Simulation summary

Measurements on K (Im-3m) find a work function of 2.2 eV (value at 0 K). PBE gives the (111) surface plane of K (No. 229) (13.6 Å film) a work function Φ of 2.19 eV. revPBE predicts that the (11-20) surface plane of In2GaTe2Se (No. 156) (6.3 Å film) has a work function Φ of 4.33 eV. As measured, NiAl (CsCl structure (B2), Pm-3m) has a work function of 4.81 eV ((110) face, photoemission low-energy cutoff). LDA gives the (10-11) surface plane of NiAl (No. 191) (10.5 Å film) a work function Φ of 4.49 eV. r2SCAN predicts that a thin (100)-oriented layer of ordered Ta0.5Nb0.5 (about 10 Å thick ({100} on the underlying cubic axes)) has a work function Φ of 3.63 eV.